RbSn2P3O12 (R-3), Bi substituting for Sn (site 2 of 2), 1 in 4 by HSE06@PBE -> calculated largest energy gap near the Fermi level 3.159 eV, calculated E_gap (HOMO-LUMO) 0.964 eV, total spin moment per cell 1 Bohr magnetons, maximum atom-resolved spin moment 0.165 Bohr magnetons
trigonal In₂AlSb₃ (P3m1) by r2SCAN -> calculated largest energy gap near the Fermi level 0.315 eV, calculated E_gap (HOMO-LUMO) 0.315 eV
rhombohedral MgInAlO₄ (R3m), neutral oxygen interstitial, 28-atom simulation cell by r2SCAN -> calculated largest energy gap near the Fermi level 2.876 eV, calculated E_gap (HOMO-LUMO) 2.876 eV
6H-silicon carbide, phosphorus on the carbon site (site 1 of 3), on 1 of 24 sublattice sites by PW91 -> calculated largest energy gap near the Fermi level 1.275 eV, calculated E_gap (HOMO-LUMO) 0.000 eV [lab value: undoped SiC (6H, P63mc): band gap = 3.0 eV (300 K)]
orthorhombic boron thiophosphate (BPS₄) (I222), germanium on the phosphorus site, doped with 16.7% germanium and biaxially strained by +2.4% in the (001) plane by LDA -> calculated largest energy gap near the Fermi level 1.352 eV, calculated E_gap (HOMO-LUMO) 0.000 eV [lab value: undoped BPS4 (alloy, Ibam): band gap = 3.3 eV (UV-vis-NIR spectroscopy)]
monoclinic In₃Ga₂AlP₆ (Cm), nitrogen on the phosphorus site (site 4 of 6), on 1 of 18 sublattice sites by HSE06@PBE -> calculated largest energy gap near the Fermi level 1.335 eV, calculated E_gap (HOMO-LUMO) 1.335 eV
trigonal InGaAs₂ (P3m1), aluminum on the gallium site, doped at 1 in 9, biaxially strained by -1.5% in the (0001) plane by HSE06 -> calculated largest energy gap near the Fermi level 0.447 eV, calculated E_gap (HOMO-LUMO) 0.447 eV [lab value: Ga0.5In0.5As (alloy): band gap = 0.8 eV (polycrystal, 100 K, direct, n = 5e16 to 2.5e18 cm-3, photoconductivity)]
monoclinic GeSi₅ (P2/m), neutral silicon vacancy (site 3 of 5), 24-atom simulation cell by PBE0@PBE (remark: doubtful: the cell, or its vacuum, may be too small for this result) -> calculated largest energy gap near the Fermi level 1.350 eV, calculated E_gap (HOMO-LUMO) 1.350 eV
monoclinic InGaAlAs₃ (Cm), neutral indium-on-gallium antisite defect, 36-atom simulation cell by PBEsol0 -> calculated largest energy gap near the Fermi level 1.954 eV, calculated E_gap (HOMO-LUMO) 1.954 eV
beta-bismuth tetratitanate, lead on the bismuth site, on 1 of 4 sublattice sites by r2SCAN -> calculated largest energy gap near the Fermi level 2.151 eV, calculated E_gap (HOMO-LUMO) 0.000 eV [lab value: undoped Bi2Ti4O11 (monoclinic, C2/c): optical gap = 3.24 eV (powder, UV-Vis diffuse reflectance)]
trigonal Tl₃Al₃P₃SbAs₂ (P31m) by GLLB-SC -> calculated largest energy gap near the Fermi level 0.371 eV, calculated E_gap (HOMO-LUMO) 0.371 eV
H2FeSO5 (C2/c) by PBE0 (remark: doubtful) -> calculated largest energy gap near the Fermi level 4.643 eV